compound & space group & case & method & result & expt. \\
\hline
Zn3SSe2 & I-4m2 & - & optB88-vdW & lowest optical-branch frequency at the BZ center (negative for an imaginary mode) 50.54 cm^-1 & - \\
carobbiite (KF) & - & external pressure of 4 GPa & MS2 & cell volume per atom 17.2 Å^3/atom & KF (Fm-3m) at ambient pressure: volume 19.11 Å³/atom (diffraction) \\
ReMoO6 & Cmmm & -0.75% biaxial strain in the (100) plane & PBE & computed band-gap energy 0.00 eV & - \\
ordered Ga0.5Al0.5P0.75As0.25 & Amm2, no. 38 & +2.4% [010] uniaxial strain & HSE06@PBE & computed Eg^dir 2.065 eV & - \\
LaScO3 & R-3c & - & SCAN & directional harmonic mean hole mass ⟨1/mh*⟩⁻¹ 0.865 m0 & - \\
rock-salt HfN & Fm-3m & - & PBE & enthalpy of formation -1.73 eV atom⁻¹ & formation enthalpy -88.2 kcal/mol (B1, 298 K) \\
Mn2Co4InAl & R-3m & - & PBE & magnetic moment 1.04 μB per atom & - \\
K2CdCrF7 & Imma, no. 74 & - & r2SCAN & magnetic moment 0.27 μB per atom & - \\
Ba2SrZr3O9 & P4/mmm & - & PBEsol & cell volume per atom 14.5 Å^3/atom & - \\
CdI2-type FeI2 & - & - & rev-vdW-DF2 & magnetic moment 0.00 μB per atom & - \\
ZrSiC2 & P63mc, no. 186 & +2.4% equibiaxial strain in (0001), other strain components zero & HSEsol & computed Eg^dir 1.653 eV & - \\
Zr3PtS8 & R-3m, no. 166 & -2% equibiaxial strain in (11-20) & PET-OMat-S (machine-learned potential) & cell volume per atom 22.0 Å^3/atom & - \\
InBi & Pmmn, no. 59 & - & vdW-DF2 & computed band-gap energy 0.00 eV & - \\
SnPtS4 & P2/m, no. 10 & -1% equibiaxial strain in (100) & PBE+D3(BJ) & longest Pt–X distance (X = first-shell neighbor) 2.402 Å; strain perpendicular to the (100) plane 1.514 % & - \\
ZnTiI6 & R-3, no. 148 & - & LDA & enthalpy of formation -1.03 eV atom⁻¹ & - \\
Ti3Ta2NbC6 & P3m1, no. 156 & +0.8% equibiaxial strain in (0001) & PBEsol & cell volume per atom 10.6 Å^3/atom & - \\